Computed values

Ti₂Mo₃Si₄ (P2₁/c); PBEsol (remark: without LO-TO splitting); highest Γ-point phonon frequency: 476 cm^-1
ZrS₂Br₂ (P1̄); PET-OMAD-S+D3(BJ) (machine-learned potential) (remark: without LO-TO splitting); highest Γ-point phonon frequency: 542 cm^-1
AgCrO₃F (C2/m); PET-OMat-S+D3(BJ) (machine-learned potential) (remark: without LO-TO splitting); highest Γ-point phonon frequency: 956 cm^-1
Ba2SrReO6 (C2/m); MACE-MPA-0 (machine-learned potential) (remark: without LO-TO splitting); highest Γ-point phonon frequency: 736 cm^-1
Rh₃Ni (Pmmm); r2SCAN (remark: without LO-TO splitting); highest Γ-point phonon frequency: 244 cm^-1
MoPd₂Au₂ (P3̄m1); PBEsol (remark: without LO-TO splitting); highest Γ-point phonon frequency: 216 cm^-1
MgAgCuIn (F4̄3m); PBEsol (remark: without LO-TO splitting); highest Γ-point phonon frequency: 226 cm^-1
Ta₃W₂Ru (P4/mmm); PET-OMAD-S (machine-learned potential) (remark: without LO-TO splitting); highest Γ-point phonon frequency: 201 cm^-1
Pd6CuAs (I4/mmm); PBEsol (remark: without LO-TO splitting); highest Γ-point phonon frequency: 232 cm^-1
CsGaSe₂ (C2/c); PBEsol (remark: without LO-TO splitting); highest Γ-point phonon frequency: 283 cm^-1
KN₃ (R3̄m); PET-OMat-S (machine-learned potential) (remark: without LO-TO splitting); highest Γ-point phonon frequency: 2164 cm^-1; vs measured: KN3 (I4/mcm): highest zone-centre phonon 2002 cm⁻¹ (infrared)
Mg₂PtAl (P6₃/mmc); PET-OMAD-S (machine-learned potential) (remark: without LO-TO splitting); highest Γ-point phonon frequency: 333 cm^-1
Ca₂Sc₂Sb₂P (I4/mmm); MACE-MPA-0 (machine-learned potential) (remark: without LO-TO splitting); highest Γ-point phonon frequency: 476 cm^-1
Rb2MgFeH6 (P-3m1); PBEsol (remark: without LO-TO splitting); highest Γ-point phonon frequency: 1629 cm^-1
CdHg₂STe₂ (Imm2); Stillinger-Weber (force field) (remark: without LO-TO splitting); highest Γ-point phonon frequency: 344 cm^-1
MgSc₂O (R3m); MACE-MPA-0 (machine-learned potential) (remark: without LO-TO splitting); highest Γ-point phonon frequency: 364 cm^-1